First-principles data

ordered Ge0.25Si0.75O2 in Fmm2, orthorhombic (P = 3 GPa) was studied in r²SCAN, where its electron band mass equals 0.63 m_e. Within GGA-PBEsol, Al3Co in Pm-3m, cubic is found to have a density of states within about 0.2 eV of the Fermi energy of 0.367 states/eV per atom, a G_VRH of 65.92 GPa, a Young's modulus (Voigt–Reuss–Hill average) of 170.4 GPa, a second-order elastic constant C11 of 215.9 GPa, a second-order elastic constant C12 of 97.75 GPa and a second-order elastic constant C44 of 70.92 GPa. Within r²SCAN, Ta2NbVO10 in Pm, monoclinic is found to have a directional harmonic mean hole mass ⟨1/mh*⟩⁻¹ of 2.670 m_e. MnGe4Se2Te3 in I4mm, tetragonal (uniaxially strained by +2% along [001], zero transverse strain) was studied in GGA-PBE (remark: doubtful), where its density of states within about 0.2 eV of the Fermi energy equals 0.082 states/eV per atom, its electron spin polarization in an energy window around EF equals 16.96 %, its largest local magnetic moment (spin contribution) equals 4.250 μ_B and its strain energy per atom equals 1.930 meV/atom. ordered Si1.5Ge1.5N4 in Pm, monoclinic (+1.2% isotropic strain within the (001) plane) was studied in PBE0@PBE, where its calculated lowest direct bandgap equals 5.274 eV. Within PBE+D4, a 2D sheet of LiBr (lithium bromide) is found to have a calculated lowest direct bandgap of 5.506 eV. AlIn2N3 in P-3m1, trigonal was studied in HSE, where its calculated electronic band gap equals 2.01 eV. A 2D sheet of ZrS2 (zirconium disulphide) (strained -0.75% along both in-plane axes) was studied in r²SCAN, where its electron affinity (EA) equals 5.27 eV. CoCuNiSn in F-43m was studied in PET-OMat-S (machine-learned potential), where its lowest q = 0 optical phonon frequency ν_opt (minus sign if imaginary) equals 143.6 cm^-1. Within PET-MAD-S 1.6 (machine-learned potential), LiFeP in P4/nmm, tetragonal (uniaxially strained by -3% along [001]) is found to have a lowest q = 0 optical phonon frequency ν_opt (minus sign if imaginary) of 249.8 cm^-1. ferroelectric LiNbO3 in R3c (+1% uniaxial strain along [11-20]) was studied in HSE06@PBE, where its calculated lowest direct bandgap equals 5.426 eV. When unstrained LiNbO3 (R3c) is measured, the smallest direct gap is 4.0 eV (single crystal, 298 K, direct transition). Sr2RuNbO6 in I4/m, tetragonal (+0.75% isotropic strain within the (001) plane) was studied in GGA-PBE, where its unit-cell parameter a equals 5.688 Å, its c lattice constant equals 8.003 Å, its mass density equals 5.966 g/cm³, its mean distance to the closest neighbouring atom equals 2.136 Å, its minimum first-shell distance around Ru equals 2.018 Å and its maximum first-shell bond length around ruthenium equals 2.041 Å. Within EAM (force field), FePt4Ni3 in P4mm, tetragonal (remark: without LO-TO splitting) is found to have a highest phonon wavenumber at q = 0 (without LO–TO splitting) of 261 cm^-1. Within DFT-LDA, CoAg in P3m1 (spins alternating (11-20) planes) is found to have a density of states within about 0.2 eV of the Fermi energy of 1.416 states/eV per atom and a largest local magnetic moment (spin contribution) of 1.241 μ_B. CsNbWO6 in Imma, orthorhombic (biaxially strained by +4.5% in the (100) plane, cell otherwise fixed) was studied in GGA-PBE, where its directional harmonic mean hole mass ⟨1/mh*⟩⁻¹ equals 1.843 m_e, its strain energy per atom equals 53.50 meV/atom and its mean in-plane stress σ∥ (positive = tensile) equals 11.00 GPa. Mn2GaAl2 in P4/m, tetragonal was studied in GGA-PBE, where its calculated gap between occupied and unoccupied bands at the sampled k-points (may overestimate the band gap, reported as 0 below 0.1 eV) equals 0.00 eV. Within MACE-MPA-0 (machine-learned potential), HfMoN2 in P-6m2 is found to have an average volume per atom of 12.4 Å^3/atom. Within AM05, TaNbCr2Al2C2 in P3m1 is found to have a density of states within about 0.2 eV of the Fermi energy of 0.514 states/eV per atom. Within GGA-PBEsol, VSi2C3 in P3m1, trigonal (remark: doubtful: the average over energy may be far from the value at the Fermi level itself, and can even change the other way) is found to have a density of states within about 0.4 eV of the Fermi energy of 0.265 states/eV per atom. Within GGA-PBE, Ir5Co3Al8 in Amm2, orthorhombic (-1% isotropic strain within the (100) plane) is found to have a density of states within about 0.4 eV of the Fermi energy of 0.289 states/eV per atom. Zn2PI in P3m1, trigonal was studied in rSCAN, where its calculated electronic band gap equals 1.13 eV. ordered WS1.5Se0.5 in P-3m1, trigonal (5% unlike-species pairs, P-3m1 ordering) was studied in r2SCAN+D3(BJ), where its calculated lowest direct bandgap equals 1.744 eV. TiSn2Se6 in C2/m, monoclinic (uniaxially strained by -1.5% along [010]) was studied in PBE+D3(BJ), where its density of states within about 0.2 eV of the Fermi energy equals 0.312 states/eV per atom, its strain energy per atom equals 1.420 meV/atom and its applied uniaxial stress (σ > 0 for tension) equals -1.053 GPa. Ta2O5 (tantalum(V) oxide) in Cmmm, orthorhombic (uniaxially strained by -1.5% along [100]) was studied in PET-OMAD-S (machine-learned potential), where its average volume per atom equals 13.7 Å^3/atom. In experiments on unstrained Ta2O5 (Pmmm), the volume is 12.73 Å³/atom (diffraction).